Calculated properties

SevenNet-l3i5 (machine-learned potential) gives orthorhombic InCu$_{2}$Ba (space group Pmma) a bulk modulus of 40 GPa.
SevenNet-0 (machine-learned potential) predicts that tetragonal ZnCdMg$_{2}$S$_{4}$ (space group P$\bar{4}$2m) has a formation energy per atom of -1.1 eV per atom.
PBEsol predicts that PbCr2O6 (space group P-31m) has an average volume per atom of 12 Å3/atom.
HSE06 predicts that orthorhombic Al$_{9}$NbTaHf (space group Fmm2) has a N(E) within ~0.4 eV of E$_{F}$ of 0.199 states/eV per atom.
LDA (VWN)+SOC gives Au2Sn (space group I4/mmm) (remark: doubtful) an average v$_{F}$ of 10.30 10⁵ m/s.
HSE06 predicts that L12 AgCu3 (space group Pm-3m) has a lowest optical phonon frequency at Γ (imaginary shown as negative) of 122.6 cm^-1.
r²SCAN gives CoPt3 (space group Pm-3m) (-3% biaxial strain in the (001) plane) an average volume per atom of 14 Å3/atom. Experiment gives unstrained CoPt3 (Pm-3m) a volume of 14.06 Å³/atom (diffraction).
HSE06 predicts that GdCuO2 (space group P63/mmc) (at 1.5 GPa) has a lowest optical phonon frequency at Γ (imaginary shown as negative) of 29.47 cm^-1.
LDA+U+SOC predicts that cubic MnSrCs$_{2}$Br$_{6}$ (space group Fm$\bar{3}$m) has a maximum local spin moment of 4.583 Bohr magnetons and a max. abs. orbital moment on a single atom of 0.006 Bohr magnetons.
PET-OMat-S (machine-learned potential) predicts that monoclinic Ni$_{6}$Ru$_{3}$WMo$_{2}$ (space group C2/m) (-2.4% biaxial strain in the (001) plane) has a lowest optical phonon frequency at Γ (imaginary shown as negative) of 86.01 cm^-1.
r²SCAN predicts that cubic Pd$_{3}$Zr (space group Pm$\bar{3}$m) (remark: without LO-TO splitting) has a maximum zone-center phonon frequency (no LO-TO splitting) of 196 cm^-1.
r2SCAN+D3(BJ) predicts that Cu2ZnSiO4 (space group C2/m) has a formation energy per atom of -1.6 eV per atom.